{"formula": "orthorhombic AlCu₂", "sg": "Immm", "xc": "PET-MAD-S 1.6 (machine-learned potential)", "remark": "doubtful: it relaxed to a cell whose proportions differ from the given one's by over 8%", "volume [Å3/atom]": 12.3}
{"formula": "trigonal AlB₂N₂P", "sg": "P3m1", "case": "under 4 GPa", "xc": "DFT-PBEsol", "volume [Å3/atom]": 9.3}
{"formula": "rhombohedral SiCl₃", "sg": "R3̄", "xc": "rev-vdW-DF2", "volume [Å3/atom]": 28.4}
{"formula": "trigonal ZrHfSi₂C₄", "sg": "P3m1", "xc": "PET-OMat-S (machine-learned potential)", "volume [Å3/atom]": 13.4}
{"formula": "orthorhombic MnPdY", "sg": "Pmma", "xc": "DFT-PBEsol", "remark": "not the ground state; doubtful", "volume [Å3/atom]": 18.5}
{"formula": "tetragonal AgLa₅Se₈", "sg": "I4̄", "xc": "DFT (r2SCAN)", "volume [Å3/atom]": 26.6}
{"formula": "CuZn", "sg": "Pmmn", "observed": "CuZn (Pm-3m): volume = 12.77 Å³/atom (diffraction)", "xc": "SevenNet-l3i5 (machine-learned potential)", "volume [Å3/atom]": 13.1}
{"formula": "Rb2KNb3O9", "sg": "P3m1", "case": "at 12 GPa", "xc": "DFT (r2SCAN)", "volume [Å3/atom]": 12.4}
{"formula": "trigonal WLiRbO₄", "sg": "P31c", "xc": "DFT-PBEsol", "volume [Å3/atom]": 18.2}
{"formula": "orthorhombic Pb₂Ta", "sg": "Fddd", "xc": "DFT-PBEsol", "volume [Å3/atom]": 23.6}
{"formula": "double perovskite MoZnBa₂O₆", "xc": "DFT (r2SCAN)", "volume [Å3/atom]": 13.4}
{"formula": "cubic Mn₂WNb", "sg": "Fm3̄m", "xc": "revTPSS", "volume [Å3/atom]": 13.5}
{"formula": "trigonal WNb₆TaC₄", "sg": "P3m1", "case": "(0001) plane strained biaxially by -1%", "xc": "CHGNet 0.3.0 (machine-learned potential)", "volume [Å3/atom]": 13.9}
{"formula": "perovskite lanthanum titanium trioxide", "sg": "Pnma", "case": "uniaxial strain ε = -1.6% along [001]", "observed": "unstrained LaTiO3 (Pnma): volume = 12.52 Å³/atom (diffraction)", "xc": "DFT-PBEsol", "volume [Å3/atom]": 12.0}
{"formula": "orthorhombic ZnAl₂O₄ (zinc aluminate)", "sg": "Cmcm", "observed": "ZnAl2O4 (Fd-3m): volume = 9.44 Å³/atom (diffraction)", "xc": "DFT (r2SCAN)", "volume [Å3/atom]": 8.6}
{"formula": "Ni5Au2Sn", "sg": "I4/mmm", "xc": "hybrid DFT (HSE06)", "volume [Å3/atom]": 13.3}
{"formula": "hexagonal SnAl₃IrY₃Ge", "sg": "P6̄", "case": "uniaxial strain ε = -1.5% along [112̄0]", "xc": "DFT-PBEsol", "volume [Å3/atom]": 20.1}
{"formula": "monoclinic AsSe₂", "sg": "C2/m", "xc": "rev-vdW-DF2", "volume [Å3/atom]": 25.4}
{"formula": "D022 InPd₃", "case": "(001) plane strained biaxially by -2%", "xc": "DFT (r2SCAN)", "volume [Å3/atom]": 15.9}
{"formula": "triclinic GaAlNa₂SSe₃", "sg": "P1", "xc": "hybrid DFT (HSE06)", "volume [Å3/atom]": 25.6}
{"formula": "tetragonal NbTaTe", "sg": "P4mm", "xc": "vdW-DF-cx", "volume [Å3/atom]": 21.5}
{"formula": "Sn5C4O", "sg": "R-3m", "xc": "r²SCAN+D3(BJ)", "volume [Å3/atom]": 13.8}
{"formula": "cubic Nb₃TaC₄", "sg": "Pm3̄m", "xc": "DFT-PBEsol", "volume [Å3/atom]": 11.0}
{"formula": "tetragonal CoNbHfSi₂", "sg": "I4̄m2", "xc": "DFT (r2SCAN)", "volume [Å3/atom]": 15.5}
{"formula": "triclinic VGaSe₄", "sg": "P1̄", "xc": "PET-OMat-S (machine-learned potential)", "volume [Å3/atom]": 21.4}
{"formula": "RbGeO", "sg": "I4/mmm", "case": "at 3 GPa", "xc": "DFT (r2SCAN)", "volume [Å3/atom]": 23.5}
{"formula": "orthorhombic TiHf₃N₂", "sg": "Amm2", "case": "(001) plane strained biaxially by -1%", "xc": "PET-OMAD-S (machine-learned potential)", "volume [Å3/atom]": 14.2}
{"formula": "tetragonal W₅Ta₄Cu", "sg": "P4/mmm", "xc": "DFT (r2SCAN)", "volume [Å3/atom]": 16.3}
{"formula": "tetragonal NiMoTi₂", "sg": "P4/mmm", "xc": "revTPSS", "volume [Å3/atom]": 14.4}
{"formula": "orthorhombic Cu₃Pt", "sg": "Pmm2", "case": "uniaxial strain ε = -3% along [010]", "xc": "PET-OMat-S (machine-learned potential)", "volume [Å3/atom]": 12.8}
{"formula": "monoclinic GaCdCuS₃", "sg": "Cm", "case": "ordered P1 structure with 57% unlike-atom pairs", "xc": "DFT (r2SCAN)", "volume [Å3/atom]": 20.7}
{"formula": "cubic Ru₃HfC", "sg": "Pm3̄m", "case": "(110) plane strained biaxially by +0.8%", "xc": "DFT (r2SCAN)", "volume [Å3/atom]": 13.5}